Computed values

InAgO (C2/m)
functional: DFT (PBE)
electronic density of states near the Fermi level (within about 0.4 eV): 0.105 states/eV per atom

AgCuCoSn (F-43m)
functional: DFT (LDA)
ΔHf: 0.16 eV/atom

InGaN2 (P3m1), at 8 GPa
functional: GW (G₀W₀@PBE)
calculated minimum direct band gap: 1.055 eV
lab value: In0.5Ga0.5N (alloy, wurtzite, P63mc): band gap 1.75 eV (film, 295 K, optical absorption)

h-WO3 (P6/mmm)
functional: DFT (r2SCAN)
mean atomic volume: 15.1 Å³ per atom
lab value: volume 14.99 Å³/atom (diffraction)

ordered Si0.5Ge0.5 (Imm2)
functional: DFT (r2SCAN)
vt (polycrystal): 4.025 km/s
ΘD (elastic): 476.8 K

ordered InSe0.5S0.5, sheet, in-plane uniaxial ε = +4%, ⊥ shortest lattice translation
functional: DFT (PBEsol)
lowest zone-centre optic mode frequency (negative when imaginary): 38.14 1/cm

ordered In0.5Al0.5P0.5As0.5 (Pm), uniaxially strained by +1.5% along [010]
functional: mBJ
calculated energy gap: 1.82 eV

ZrVC2 (P4/mmm)
functional: PET-OMat-S (machine-learned potential)
GH: 163.8 GPa
Young's modulus E in the Hill approximation: 399.5 GPa
elastic stiffness c11: 444.6 GPa
elastic stiffness c12: 154.7 GPa
elastic stiffness c13: 107.0 GPa
elastic stiffness c33: 508.2 GPa

CuCdAsBr, sheet
functional: PBEsol+SOC
remark: doubtful
vacuum work function: 5.16 eV

CdS (P63/mmc), uniaxially strained by -1% along [11-20]
functional: WC
calculated minimum direct band gap: 0.581 eV
lab value: unstrained CdS (P63mc): band gap 2.4 eV (bulk)

TiMoC (P3m1), (10-10) biaxial strain, ε∥ = +2.4%, ε⊥ = 0
functional: DFT (PBE)
⟨dNN⟩: 2.125 Å
minimum first-shell distance around C: 2.121 Å
longest C–neighbour distance in the first coordination sphere: 2.150 Å

vacancy-ordered double perovskite K2TiCl6 (Fm-3m)
functional: DFT (PBEsol)
mean atomic volume: 25.5 Å³ per atom
lab value: volume 26.08 Å³/atom (diffraction)